Calculated properties

crystal	space group	system	method	remark	result	experiment
MoCr3	Cmmm	-	SevenNet-l3i5 (machine-learned potential)	-	V/N 12.8 Å3/atom	-
hexagonal MnFe₂Co	P-6m2, No. 187	-	r2SCAN	-	net magnetization 2.79 μ_B/atom	-
orthorhombic SnGeSi₂S₈	Pmmm, No. 47	-	PBEsol	-	formation energy from the elements -0.24 eV/atom	-
B20 RuSi	-	uniaxially strained by +1.5% along [111]	PBEsol	-	elastic strain energy 2.946 meV per atom; uniaxial normal stress (compression negative) 5.103 GPa	-
GaScN2	P-6m2	on the lattice of GaAlN2	PBEsol	-	avg. NN distance rNN 1.908 angstrom; mean Sc-site bond distance (CN = 3) 1.908 angstrom	-
orthorhombic HfTaSi₄	F222, No. 22	-	PBE	-	mass density 8.464 g cm⁻³; avg. NN distance rNN 2.599 angstrom; unit-cell parameter a 4.947 angstrom; length of lattice vector b 8.502 angstrom; lattice parameter c 8.803 angstrom; mean Ta-site bond distance (CN = 10) 2.770 angstrom	-
trigonal CrHf₄NbN₆	P-3m1, No. 164	-	PET-OMat-S (machine-learned potential)	-	lowest optical phonon frequency at Γ (imaginary shown as negative) 69.19 cm^-1	-
Al4P3As	Cm	-3.6% uniaxial strain along [010]	GLLB-SC	-	me* 0.33 m_0	-
ZrPtS2Se2	-	sheet	PBEsol	-	me* 0.41 m_0	-
MnNiP	Pnma	-	LDA	-	unit-cell parameter a 5.567 angstrom; length of lattice vector b 3.430 angstrom; lattice parameter c 6.599 angstrom; mass density 7.623 g cm⁻³; avg. NN distance rNN 2.185 angstrom	-
orthorhombic V₃Cr₃Ga₂	Pmm2, No. 25	-	PET-OMat-S (machine-learned potential)	without LO-TO splitting	highest phonon wavenumber at q = 0 (without LO–TO splitting) 289 cm^-1	-
monoclinic Ge₂SeTe	Cm, No. 8	+1.2% [100]/[010] shear strain	SCAN	doubtful: a label or description may not fit the structure that was computed	computed bandgap 0.53 eV	-
trigonal CdHgTe₂	P3m1, No. 156	1.5 GPa	LAK	-	computed bandgap 0.40 eV	-
tetragonal TiV	I4₁/amd, No. 141	-	PBEsol	-	average DOS within approximately ±0.2 eV of the Fermi level 1.956 states/eV per atom	-
BaSrZr2O6	P4/mmm	+1% biaxial strain in the (001) plane	PET-MAD-S 1.6 (machine-learned potential)	-	V/N 14.8 Å3/atom	-
rock-salt SrTe	-	-3.6% biaxial (111) strain at constant perpendicular cell length	PBE	-	computed lowest direct bandgap 2.154 eV	unstrained SrTe (Fm-3m): smallest direct gap = 3.6 eV (optical spectroscopy)
tetragonal MgZnO₂	P4/mmm, No. 123	-	PBEsol	-	unit-cell parameter a 3.004 angstrom; lattice parameter c 4.238 angstrom; mass density 5.283 g cm⁻³; avg. NN distance rNN 2.119 angstrom; shortest Zn–neighbor distance in the first coordination shell 2.119 angstrom; distance from zinc to the furthest atom in its first coordination sphere 2.124 angstrom	-
rhombohedral CuAl₃	R-3m, No. 166	+0.5% (11-20) biaxial strain	PBE	doubtful	out-of-plane strain ε⊥ for the (11-20) orientation -0.504 %	-
orthorhombic Sr₂Mn₂O₅	Pbam, No. 55	-	r2SCAN	not the ground state	distance from oxygen to the furthest atom in its first coordination sphere 2.024 angstrom	-
trigonal NbS₂	P-3m1, No. 164	-	r²SCAN+rVV10	without LO-TO splitting	highest phonon wavenumber at q = 0 (without LO–TO splitting) 400 cm^-1	NbS2 (3-layer polytype, R3m): highest zone-centre phonon = 450 cm⁻¹ (Raman spectroscopy)
hexagonal GaS	-	-	GW (G0W0 from PBE)	-	computed lowest direct bandgap 2.688 eV	smallest direct gap = 3.05 eV
orthorhombic TiTaNbCo₉	Amm2, No. 38	uniaxially strained by +1% along [100]	SevenNet-0 (machine-learned potential)	-	elastic strain energy 0.353 meV per atom; uniaxial normal stress (compression negative) 0.946 GPa	-
AlB2-type ZrB₂	-	-	PBEsol	without LO-TO splitting	highest phonon wavenumber at q = 0 (without LO–TO splitting) 789 cm^-1	-
monoclinic LaTaO₄	P2₁, No. 4	-	PBEsol	-	computed bandgap 2.54 eV	-
hexagonal HfNbN₂	P-6m2, No. 187	-	r2SCAN	-	V/N 11.1 Å3/atom	-
MgCd2ZnO4	P3m1	-	PBE	-	unit-cell parameter a 3.438 angstrom; lattice parameter c 11.37 angstrom; mass density 5.399 g cm⁻³; avg. NN distance rNN 2.047 angstrom	-
cubic HfO₂	Pa-3, No. 205	-	HSE06	-	computed bandgap 5.54 eV	HfO2 (phase not stated): band gap = 5.8 eV (approximate value)
cubic SrBF₄I	F-43m, No. 216	-	PET-MAD-S 1.6 (machine-learned potential)	-	lowest optical phonon frequency at Γ (imaginary shown as negative) 11.71 cm^-1	-
trigonal Sr₂ZrGeS₆	P-3m1, No. 164	-	SevenNet-0 (machine-learned potential)	without LO-TO splitting	highest phonon wavenumber at q = 0 (without LO–TO splitting) 365 cm^-1	-
trigonal In₂Ga₃AlAs₆	P3m1, No. 156	+1% (0001) biaxial strain	PBEsol	-	elastic strain energy 1.926 meV per atom; mean in-plane stress (negative in compression) 1.306 GPa	-
orthorhombic Hf₃ZrO₈	Pmm2, No. 25	-0.8% (100) biaxial strain	PBE	doubtful	mh* (harmonic average over directions) 1.727 m_0	-
trigonal SnSi₇C₈	P3m1, No. 156	uniaxially strained by -3% along [11-20]	PBE	-	unit-cell parameter a 3.149 angstrom; lattice parameter c 20.79 angstrom; mass density 3.901 g cm⁻³; avg. NN distance rNN 1.899 angstrom; shortest Sn–neighbor distance in the first coordination shell 2.045 angstrom; distance from tin to the furthest atom in its first coordination sphere 2.209 angstrom	-